Computed values

LDA predicts that CaB2C2 (#140) has an average volume per atom of 10.0 Å3/atom. SevenNet-0 (machine-learned potential) predicts that YInSe2 (#38) has an average volume per atom of 25.3 Å3/atom. PBEsol gives PdCoIn2 (#225) an average volume per atom of 16.0 Å3/atom. SCAN+rVV10 predicts that Sc6O (#162) has an average volume per atom of 20.8 Å3/atom. HSE06 gives ordered Mg0.5Cd0.25Hg0.25Te (#6) an average volume per atom of 35.1 Å3/atom. r2SCAN+rVV10 predicts that ordered ZrS0.25Te1.75 (#156) has an average volume per atom of 30.1 Å3/atom. r²SCAN predicts that PbHfO3 (#160) (at 5 GPa) has an average volume per atom of 13.8 Å3/atom. Experimentally, PbHfO3 (Pbam) at ambient pressure has a volume of 14.10 Å³/atom (100 K, diffraction). BEEF-vdW gives NbRuMo2 (#44) an average volume per atom of 16.0 Å3/atom. MS-B86bl gives Si2Ge3C (#44) (+0.5% biaxial strain in the (001) plane) an average volume per atom of 18.1 Å3/atom. HSE06 predicts that SrMnCoP2 (#119) has an average volume per atom of 16.2 Å3/atom. SCAN+rVV10 gives SiS2 (Pna21) an average volume per atom of 21.5 Å3/atom. In the lab, SiS2 (I-42d) shows a volume of 21.34 Å³/atom (diffraction). PBEsol gives Cs2SeN2 (R-3m) an average volume per atom of 29.5 Å3/atom.